First-principles data

Calculations on ordered In0.5Ga0.5Se (R3m) (under uniaxial strain of +3% in the [1-100] direction) with r2SCAN+D3(BJ) yield a computed E_gap of 0.63 eV. With DFT-PBEsol, we obtain for FeAlF5 (Immm) (+2.25% [010] uniaxial strain, lateral dimensions fixed) a computed E_gap of 0.39 eV. With TASK, we obtain for mercuric bromide (HgBr2) (P4_2/nmc) (-2% (001) biaxial strain) a computed E_gap of 2.55 eV. Experimentally, unstrained HgBr2 (Cmc21) has a band gap of 3.3 eV. With r2SCAN+rVV10, we obtain for Ni3Cu3Sn2 (Pmm2) a computed E_gap of 0.00 eV.